Computed values

trigonal MgCd$_2$S$_3$ [P-3m1, trigonal] (biaxially strained by +4.5% in the (0001) plane) was studied in r2SCAN, where its calculated minimum vertical band gap equals 1.907 eV.
Rh3Cu2In [P4/mmm] was studied in rev-vdW-DF2 (remark: doubtful: it includes the strain energy of another functional's geometry), where its enthalpy of formation equals 0.0 eV per atom.
Within SCAN, trigonal AlPbO$_3$ [P-31m, trigonal] is found to have a hole effective mass m$_h$* harmonically averaged over directions of 0.148 mₑ.
orthorhombic BaCdPt$_2$In [F222, orthorhombic] was studied in r²SCAN+D3(BJ)-ATM, where its average DOS within approximately ±0.2 eV of the Fermi level equals 0.446 states/eV per atom.
monoclinic AlBiSe [P2$_1$/m, monoclinic] was studied in r²SCAN+D3(BJ) (remark: without LO-TO splitting), where its highest optical phonon frequency at Γ equals 393 cm⁻¹.
Within r²SCANh, rhombohedral ZnHfN$_2$ [R-3m, rhombohedral] is found to have a calculated VBM–CBM gap of 2.6 eV.
Within r2SCAN, monoclinic BaSrScNbO$_6$ [Cm, monoclinic] is found to have a shortest center-to-vertex distance in the Sr coordination polyhedron of 2.637 Å and a longest Sr–neighbour distance in the first coordination sphere of 3.145 Å.
Within SevenNet-0 (machine-learned potential), monoclinic Sc$_3$BiAs$_4$O$_{16}$ [P2, monoclinic] is found to have an enthalpy of formation of -2.0 eV per atom.
Within r²SCAN+rVV10, rhombohedral BaCO$_3$ [R3m, rhombohedral] (+1% biaxial (0001) strain at constant perpendicular cell length) (remark: doubtful: it relaxed to a cell whose proportions differ from the given one's by over 8%) is found to have a strain energy E$_s$ of 1.086 meV atom⁻¹ and a mean biaxial stress (tension positive) of 1.776 GPa.
In experiments on Ba2V3O9 (P21), the volume is 14.70 Å³/atom (diffraction). Within HSE12, monoclinic Ba$_2$V$_3$O$_9$ [P2$_1$, monoclinic] is found to have a cell volume per atom of 15 Å3/atom.
Ag2InGaSeTe3 [P1] (at 6 GPa) was studied in PET-OMat-S (machine-learned potential) (remark: without LO-TO splitting), where its highest optical phonon frequency at Γ equals 251 cm⁻¹.
Within SG4, tetragonal Ca$_2$RhAgN [P4/mmm, tetragonal] is found to have an average DOS within approximately ±0.2 eV of the Fermi level of 0.420 states/eV per atom.
Within r2SCAN, rhombohedral Al$_5$P$_3$Bi$_2$ [R3m, rhombohedral] (remark: without LO-TO splitting) is found to have a highest optical phonon frequency at Γ of 433 cm⁻¹.
monoclinic Mo$_2$S$_2$SeTe [Cm, monoclinic] was studied in LDA, where its hole effective mass m$_h$* harmonically averaged over directions equals 0.910 mₑ.
Within B3LYP+SOC, tetragonal Au$_2$CdI$_4$ [I-42m, tetragonal] (at the lattice parameters of Ag$_2$CdI$_4$) is found to have a calculated VBM–CBM gap of 1.8 eV.
In experiments on Zn2SiO4 (R-3), the formation enthalpy is -391.3 kcal/mol, or -2.424 eV/atom (298 K). tetragonal Zn$_2$SiO$_4$ [I-42m, tetragonal] was studied in mBEEF, where its enthalpy of formation equals -2.3 eV per atom.
Within HISS, tetragonal MgAg$_2$SiTe$_4$ [I-4, tetragonal] is found to have a calculated minimum vertical band gap of 2.238 eV, a hole effective mass m$_h$* harmonically averaged over directions of 0.433 mₑ, a modulus of rigidity (Hill average) of 15.43 GPa, a modulus of elasticity (Hill average) of 41.35 GPa, an elastic modulus C$_{11}$ of 56.60 GPa and an elastic modulus C$_{12}$ of 34.71 GPa.
tetragonal LaPdSi [I4$_1$md, tetragonal] was studied in PBEsol, where its cell volume per atom equals 22 Å3/atom.
Within GFN1-xTB (tight binding), rhombohedral B$_4$PAs$_2$Sb [R3m, rhombohedral] (biaxially strained by -0.5% in the (11-20) plane) is found to have a cell volume per atom of 14 Å3/atom.
In4Ga3P3As4 [R3m] was studied in HSE06, where its enthalpy of formation equals -0.4 eV per atom.
Within LDA, tetragonal CaRhAl$_4$Si$_2$ [P4/mmm, tetragonal] is found to have a calculated VBM–CBM gap of 0.0 eV.
tetragonal MoRuRhSi [I4/mmm, tetragonal] was studied in PET-OMat-S (machine-learned potential), where its θ$_D$ from the mean sound velocity equals 514.8 K.
Within LDA, rhombohedral CsLaO$_2$ [R3m, rhombohedral] is found to have an electron effective mass of 0.56 mₑ.
Within PET-OMat-S (machine-learned potential), tetragonal Ba$_2$ScO$_3$F [P4/nmm, tetragonal] (uniaxially strained by -2.4% along [001], zero transverse strain) is found to have a lowest optical-branch frequency at the BZ center (negative for an imaginary mode) of 40.29 cm⁻¹.
Within r2SCAN, trigonal Zn$_5$HgS$_2$Te$_4$ [P3m1, trigonal] (remark: doubtful: the gap is so narrow that the bands may be inverted) is found to have an electron effective mass of 0.09 mₑ.
Within LDA, cubic CdSn$_3$Se$_4$ [Pm-3m, cubic] is found to have an enthalpy of formation of -0.4 eV per atom.
Within r2SCAN, rhombohedral LiY$_4$Zn$_2$Al [R-3m, rhombohedral] is found to have an enthalpy of formation of -0.3 eV per atom.
Li3CeBi2 [#164] (+0.75% biaxial strain in the (10-10) plane) was studied in TASK, where its maximum spin magnetic moment on a single atom equals 0.957 μB.
cubic Ge$_3$As$_4$ [Fd-3m, cubic] was studied in r2SCAN, where its average DOS within approximately ±0.4 eV of the Fermi level equals 0.527 states/eV per atom.
Mg2SeTe [I-42d] (+2.4% biaxial strain in the (001) plane) was studied in MACE-MPA-0 (machine-learned potential), where its strain energy E$_s$ equals 4.264 meV atom⁻¹ and its mean biaxial stress (tension positive) equals 0.916 GPa.
rhombohedral Ir$_3$SnPb$_2$ [R32, rhombohedral] was studied in HSE06, where its cell volume per atom equals 20 Å3/atom.
Within PBEsol, Mg4Sn3GeN8 [P1] is found to have a static dielectric constant of 10.